Computed values

Task: estimate the r²SCAN result for VLaO4 (space group P4/nbm) (P = 3 GPa) (remark: without LO-TO splitting).
Answer: maximum zone-center phonon frequency (no LO-TO splitting) 832 cm^-1
As measured, VLaO4 (monazite, P21/c) at ambient pressure has a highest zone-centre phonon of 881 cm⁻¹ (infrared).

Task: estimate the GGA-PBEsol result for CuZn4Si (space group P4/mmm).
Answer: compression modulus 89 GPa

Task: estimate the rVV10 result for MgSc2Se4 (space group R-3m).
Answer: compression modulus 33 GPa

Q: What does PET-OMAD-S (machine-learned potential) give for chalcopyrite SnCdP2 (space group I-42d) (remark: without LO-TO splitting)?
A: The maximum zone-center phonon frequency (no LO-TO splitting) is 339 cm^-1.

Task: estimate the r²SCAN result for Ca2BaBr6 (space group P-31m) (remark: doubtful).
Answer: average electron effective mass 0.36 m0

Q: What does r²SCAN give for Ta2ZrNbSi2 (space group I4mm)?
A: The density of electronic states g(E) within roughly 0.2 eV on either side of the Fermi level is 0.325 states/eV per atom.

Q: What does r²SCAN give for CaGeO (space group P4/nmm)?
A: The V/N is 16.7 Å³/atom.

Q: What does vdW-DF-cx give for Cu2AgHf3 (space group P4/mmm) (remark: doubtful: it includes the strain energy of another functional's geometry)?
A: The ΔEf is -0.04 eV per atom.

Task: estimate the HSE result for W5Ta2 (space group I4/mmm).
Answer: ΔEf -0.07 eV per atom

Task: estimate the DFT-LDA result for Zr3Ga (space group Pmmn).
Answer: computed energy gap 0.00 eV

Task: estimate the HSE result for GaCaSr2N3 (space group P4/mmm) (remark: doubtful: it includes the strain energy of another functional's geometry).
Answer: ΔEf -0.56 eV per atom

Task: estimate the r²SCAN+rVV10 result for Ga2Se2Te (space group R-3m).
Answer: V/N 23.6 Å³/atom
Experimentally, Ga2Se2Te (I41md) has a volume of 28.26 Å³/atom (diffraction).

Q: What does r²SCAN give for BeZn5SSe5 (space group Pm) (at 1 GPa)?
A: The minimum optical phonon frequency ω_min at the Γ point (imaginary modes negative) is 50.94 cm^-1, the orientationally averaged electronic relative permittivity εr,∞ is 6.098 and the direction-averaged n(0) is 2.470.

Task: estimate the r²SCAN result for Hf3GeC (space group Cmcm).
Answer: minimum optical phonon frequency ω_min at the Γ point (imaginary modes negative) 93.70 cm^-1

Task: estimate the vdW-DF2 result for CdSiAs2 (space group P-4m2).
Answer: Debye temperature derived from elastic moduli 222.7 K

Q: What does r²SCAN give for Li2SiSSe2 (space group Cmc21)?
A: The average electron effective mass is 0.57 m0.

Q: What does r²SCAN give for In4BSb5 (space group R3m)?
A: The cell length a is 4.472 Å, the c lattice constant is 55.24 Å, the crystallographic density Dx is 5.618 g/cm^3 and the nearest-neighbor distance averaged over all atoms is 2.672 Å.

Q: What does GGA-PBEsol give for Mg3CdSe4 (space group P-4m2) (remark: without LO-TO splitting)?
A: The maximum zone-center phonon frequency (no LO-TO splitting) is 319 cm^-1.

Q: What does HSE give for Hg2CdS3 (space group P3m1) (remark: doubtful: it includes the strain energy of another functional's geometry)?
A: The ΔEf is -0.39 eV per atom.

Q: What does r²SCAN+rVV10 give for ordered Ba5Sb0.5P3.5 (space group C2)?
A: The average electron effective mass is 1.19 m0.

Task: estimate the PBEsol+SOC result for AuEuGe (space group P-6m2).
Answer: maximum local spin moment 6.436 μB and maximum on-site orbital magnetic moment (absolute value) 0.469 μB

Task: estimate the GGA-PBEsol result for In4SnO8 (space group C2/m).
Answer: compression modulus 61 GPa

Q: What does MACE-MPA-0 (machine-learned potential) give for WTa4 (space group R-3m)?
A: The ΔEf is -0.04 eV per atom.

Q: What does HISS give for SnZnIn2N4 (space group Pm)?
A: The computed minimum vertical band gap is 1.444 eV.

Task: estimate the HSE result for AlKTe2 (space group I-42d).
Answer: computed minimum vertical band gap 2.968 eV

Task: estimate the HSE result for ordered Ge0.6Sn0.4Se0.2Te0.8 (space group I4mm).
Answer: computed minimum vertical band gap 0.320 eV

Task: estimate the HSE result for RuYNaH6 (space group F-43m) (remark: doubtful: it includes the strain energy of another functional's geometry).
Answer: ΔEf -0.63 eV per atom

Task: estimate the r²SCAN result for ordered Mg0.2Cd0.2Hg0.6S (space group R3m) (-3% (10-10) biaxial strain).
Answer: computed energy gap 0.45 eV

Q: What does TASK give for SnSi11 (space group P-4m2)?
A: The hole effective mass (harmonic mean over directions) is 0.213 m0.

Q: What does r²SCAN give for LiAlSnPbO6 (space group R3)?
A: The V/N is 11.1 Å³/atom.

Q: What does PBEsol+D3(BJ)-ATM give for Al3BN3P (space group P3m1)?
A: The computed minimum vertical band gap is 1.488 eV.

Q: What does HSE give for AlAu2Ag (space group P63/mmc)?
A: The density of electronic states g(E) within roughly 0.2 eV on either side of the Fermi level is 0.282 states/eV per atom, the isotropic shear modulus μ (Hill approximation) is 36.62 GPa, the E_Hill is 99.21 GPa, the elastic stiffness constant C11 is 162.8 GPa, the elastic stiffness constant C12 is 100.3 GPa and the elastic stiffness constant C13 is 73.20 GPa.